First-principles data

At the MACE-MPA-0 (machine-learned potential) level, Pt₂GeSi₂ [I4/mmm] (remark: doubtful: it relaxed to a cell whose proportions differ from the given one's by over 8%) shows a frequency of the lowest Γ-point optical mode (negative values denote imaginary frequencies) of -41.71 cm⁻¹. According to DFT-PBE, α-MnSO₄ (+1.5% (100) biaxial strain) has a V/N of 12.8 Å3/atom. As measured, unstrained MnSO4 (Cmcm) has a volume of 12.09 Å³/atom (diffraction).